DFT results

tetragonal KMgSb [P4/nmm] by DFT (PBE) -> V/N 32.6 Å³ per atom [observed: volume = 31.65 Å³/atom (diffraction)]
trigonal I2Te [P-3m1] by r²SCAN+rVV10 -> V/N 44.0 Å³ per atom